r²SCAN gives tetragonal GeS2 [P4_12_12] a heat of formation of -0.35 eV/atom. As measured, GeS2 (P21/c) has a formation enthalpy of -125 kJ/mol (at 298 K, by fluorine bomb calorimetry).
r²SCAN gives trigonal BeZn7Se7Te [P3m1] a heat of formation of -0.78 eV/atom.